1. monoclinic ordered Sb$_{2}$Se$_{0.5}$Te$_{2.5}$ (C2/m), 2D slab, 2L: r2SCAN+D3(BJ) mean nearest-neighbour (NN) spacing 2.995 angstrom, vertical height h between the lowest and highest atoms 17.68 angstrom, mean interlayer spacing ⟨d⟩ 10.31 angstrom
2. rhombohedral ordered Sn$_{0.5}$Ge$_{0.5}$ (R$\bar{3}$m): optB88-vdW electronic DOS in a window of about ±0.4 eV centered on the Fermi energy 0.063 states/eV per atom
3. beta-molybdenum monoboride, neutral O interstitial (O$_{\mathrm{i}}$), cell size N$_{atoms}$ = 28: DFT-LDA electronic DOS in a window of about ±0.4 eV centered on the Fermi energy 0.404 states/eV per atom
4. YScTa2O8 (P2), neutral O vacancy (next to 2 Ta and 1 Y), 24-atom cell, from the pure elements: MACE-MPA-0 (machine-learned potential) formation enthalpy 6.28 eV
5. 1T-SnSSe, 2D slab, 4L: r²SCAN (remark: doubtful) CBM depth below vacuum 5.91 eV
6. trigonal magnesium antimonide, neutral Li interstitial (Li$_{\mathrm{i}}$), Mg-rich environment, 45 atoms per supercell: rev-vdW-DF2 (remark: doubtful: it includes the strain energy of another functional's geometry) formation enthalpy -0.16 eV
7. trigonal ZnHgTeSe (P3m1): GGA-PBEsol volume 29.0 Å^3/atom
8. CsCl-type cesium hydride (Pm$\bar{3}$m), (110)-oriented surface, film thickness 10.9 Å: HSEsol theoretical E$_{gap}$ 2.71 eV; vs experiment: CsH (Fm-3m): band gap 4.4 eV (at zero pressure)
9. polar orthorhombic hafnium oxide (Pca2$_{1}$): r²SCAN volume 11.0 Å^3/atom; vs experiment: HfO2 (P21/c): volume 11.53 Å³/atom (diffraction)
10. MgCdTe2 (I-42d), (110) surface, 11.4 Å film: r²SCAN (remark: doubtful: it includes the strain energy of another functional's geometry) surface energy σ 0.33 J m⁻²
11. L10 PtCo (P4/mmm), (101)-oriented surface, film thickness 10.9 Å: DFT-LDA work function 5.58 eV
12. aurostibite (gold diantimonide), (001)-oriented surface, film thickness 10.2 Å: PET-MAD-S 1.6 (machine-learned potential) surface energy σ 0.39 J m⁻²